Simulation summary

Crystal  Symmetry  Case  Theory  Average volume per atom [Å3/atom]  measured
La2Ag3Au3Al4  Amm2, No. 38  -  MACE-MPA-0 (machine-learned potential)  20.2  -
Ba2Fe7Cd3O14  C2/m, No. 12  -  PBE+U  14.2  -
Li16Ta2N8O  R-3, No. 148  under biaxial strain of +0.75% in the (0001) plane  MACE-MPA-0 (machine-learned potential)  10.0  -
Al5PAs2Sb2  Cm, No. 8  -  MACE-MPA-0 (machine-learned potential)  25.0  -
BiSb7  R3m, No. 160  -  GGA-PBE  32.7  -
MoReS4  P-6m2, No. 187  -  DFT-LDA  16.6  -
ordered PtGe0.5Si0.5  P21, No. 4  -  GGA-PBE  16.9  -
Ba2YInSe5  Cmc21  -  MACE-MPA-0 (machine-learned potential)  31.1  volume 29.37 Å³/atom (153 K, diffraction)
SnGe2Sb2Se6  R3m, No. 160  -  r2SCAN+rVV10  25.9  -
Hg5Se4Te  I-4m2  -1% uniaxial strain along [001]  Stillinger-Weber (force field)  29.1  -
CoCuAl  F-43m, No. 216  under biaxial strain of +1.5% in the (111) plane  EAM (force field)  15.3  -
Au3Cu  Pm-3m  -  optB88-vdW  16.6  volume 17.07 Å³/atom (diffraction)